KAgMnS2 in I-4m2 / PW91 (remark: not the ground state) / mean electron mass 1.72 m_e
GaP (gallium(III) phosphide) in P-6m2 / HSEsol / calculated band gap 0.00 eV; vs expt.: GaP (F-43m): band gap = 2.26 eV (300 K)
CrPt2CoO4 in P-1, +2.4% biaxial strain in the (010) plane / DFT (PBEsol) / density of states within about 0.4 eV of the Fermi level 0.319 states/eV per atom / largest spin moment on one atom 2.170 μB / mean in-plane stress, positive in tension 9.707 GPa
Pb2FeTaO6 (lead iron tantalate) in P4/mmm, +1.8% [110]/[001] shear strain / DFT (PBEsol) (remark: not the ground state) / density of states within about 0.2 eV of the Fermi level 0.307 states/eV per atom / spin polarisation near the Fermi level -46.05 % / largest spin moment on one atom 3.255 μB / energy relative to the unstrained cell 0.875 meV/atom / shear stress 1.272 GPa; vs expt.: unstrained Pb2FeTaO6 (alloy, R3m): ordered moment = 3.08 μB (for Fe, 10 K, neutron powder diffraction)
ZrTiS4 (zirconium titanium sulfide) in Cmmm / DFT (PBE) / density 3.418 g/cm³ / mean distance to the nearest neighbour 2.458 Å / lattice constant a 8.494 Å / lattice constant b 8.551 Å / lattice constant c 3.576 Å / mean distance from the S site to its 3 nearest neighbours 2.497 Å
monoclinic KO3Cl, +2.25% [100]/[010] shear strain / DFT (PBE) / calculated smallest direct gap 5.555 eV; vs expt.: unstrained KO3Cl (P21/m): band gap = 8.0 eV (reflection and photoemission yield spectra)
PbNb2O6 (lead metaniobate) in R3, (0001)-plane biaxial strain: +1% / DFT (PBEsol) (remark: doubtful) / hole mass (harmonic mean over directions) 2.208 m_e
Sc2InGaS6 (scandium indium gallium sulfide) in R3 / SevenNet-0 (machine-learned potential) / energy of formation -1.18 eV/atom
Ti3MnNi2Ge3 in Amm2 / DFT (PBE) / largest spin moment on one atom 1.840 μB
AlN (aluminum nitride) in Fm-3m, P = 3 GPa / PW91 / calculated band gap 4.52 eV; vs expt.: AlN (P63mc) at ambient pressure: band gap = 6.1 eV
Ga2Al3P5 in I-4m2, at 4.5 GPa / PET-MAD-S 1.6 (machine-learned potential) / volume 19.4 Å³/atom
collapsed tetragonal LaFe2As2 in I4/mmm / DFT (PBEsol) / bulk modulus 115 GPa
SnSi3C4 in Amm2, under uniaxial strain of -1.6% in the [100] direction / r2SCAN meta-GGA / hole mass (harmonic mean over directions) 0.458 m_e / energy relative to the unstrained cell 3.878 meV/atom / uniaxial stress, positive in tension -6.592 GPa
anduoite (ruthenium diarsenide) / RPBE / bulk modulus 132 GPa
MnO (manganese monoxide) in R-3m / DFT-LDA / largest spin moment on one atom 4.225 μB; vs expt.: ordered moment = 4.7 μB (NaCl type, rhombohedrally distorted, for Mn)
Mn2NF in R-3m / LAK (remark: not the ground state; doubtful: it includes the strain energy of another functional's geometry) / energy of formation -0.71 eV/atom
CsCl-type BeNi, (001)-plane biaxial strain: -0.8% / DFT (PBEsol) / density 6.541 g/cm³ / mean distance to the nearest neighbour 2.235 Å / shortest distance from Be to its first shell of neighbours 2.235 Å / longest distance from Be to its first shell of neighbours 2.235 Å / strain normal to the (001) plane 1.280 %; vs expt.: unstrained BeNi (Pm-3m): density = 6.252 g/cm³ (X-ray density)
WMoS2Se2 in Pm, -4.5% biaxial strain in the (001) plane, other dimensions held / PBE+D3(BJ) / lowest optical phonon at the zone centre (negative if imaginary) 138.5 cm⁻¹
InAl4GaN6 (indium aluminum gallium nitride) in P3m1 / r2SCAN+rVV10 / volume 11.3 Å³/atom
SnSi2 in P3m1 / revPBE (remark: doubtful) / density of states within about 0.4 eV of the Fermi level 0.136 states/eV per atom
TaSbO in C2/m / DFT (PBEsol) / volume 22.7 Å³/atom
Ta2VNb3C6 in C2/m, +1.5% biaxial strain in the (100) plane / r2SCAN meta-GGA / volume 11.2 Å³/atom
BaSrPdO3 (barium strontium palladium oxide) in Imm2, P = 3 GPa / DFT (PBEsol) / volume 15.6 Å³/atom
Al5PAs4 in I-4, (001)-plane biaxial strain: -4.5% / DFT (PBE) / energy relative to the unstrained cell 35.95 meV/atom / mean in-plane stress, positive in tension -5.839 GPa